DFT results

According to BLYP, SnSi2O6 (space group #21) has a calculated lowest direct band-gap energy E_dir of 3.346 eV.
According to DFT-r2SCAN, cadmium thiogallate (CdGa2S4) has a calculated lowest direct band-gap energy E_dir of 2.571 eV. As measured, it has a smallest direct gap of 3.25 eV (thiogallate, 300 K, forbidden transition, optical).
According to HSE06@PBE, Ba2AlTaO6 (space group P4/mmm) (-1% biaxial strain in the (100) plane) has a calculated lowest direct band-gap energy E_dir of 3.079 eV.
According to DFT (LDA), BP (space group #187) has a calculated lowest direct band-gap energy E_dir of 0.669 eV. Experimentally, BP (F-43m) has a smallest direct gap of 4.25 eV (film, photo- and electroreflectance).
According to HSE06@PBE, rock-salt CsF (space group #225) has a calculated lowest direct band-gap energy E_dir of 7.687 eV.
At the PW91 level, phenacite-type Ge3N4 shows a calculated lowest direct band-gap energy E_dir of 1.984 eV.
At the DFT-HSE06 level, the lead tin selenide Pb4SnSe5 (space group #139) ((001) in-plane biaxial strain of +3%) shows a calculated lowest direct band-gap energy E_dir of 0.496 eV.
At the DFT-PBE level, the barium magnesium germanide BaMgGe (space group #216) (remark: doubtful: the gap is so narrow that the bands may be crossed or inverted) shows a calculated lowest direct band-gap energy E_dir of 0.648 eV.
According to PBE0@PBE, the calcium aluminum tin oxide CaAl2SnO6 (space group #155) (at 10 gigapascals) has a calculated lowest direct band-gap energy E_dir of 3.615 eV.
At the DFT-PBEsol level, HfSiO4 (space group #46) shows a calculated lowest direct band-gap energy E_dir of 4.585 eV.
At the DFT (LDA) level, ilmenite-type LiNbO3 ((0001) in-plane biaxial strain of -1.5%) shows a calculated lowest direct band-gap energy E_dir of 3.874 eV. Measurements on unstrained LiNbO3 (R3c) find a smallest direct gap of 4.12 eV (optical absorption).
At the RPBE level, ordered Si0.5Ge0.5 (space group #156) shows a calculated lowest direct band-gap energy E_dir of 0.638 eV.
At the rSCAN level, Ba4GeSeTe4 (space group #160) shows a calculated lowest direct band-gap energy E_dir of 1.008 eV.
At the DFT-HSE06 level, InN (space group F-43m) shows a calculated lowest direct band-gap energy E_dir of 0.189 eV. Experimentally, it has a band gap of 0.61 eV (zincblende, direct).
According to GW (G0W0 from PBE), S (space group P3121) has a calculated lowest direct band-gap energy E_dir of 4.655 eV.
At the DFT-HSE06 level, a sheet of BiSbI6 (-1% uniaxial strain along a shortest lattice vector) shows a calculated lowest direct band-gap energy E_dir of 3.043 eV.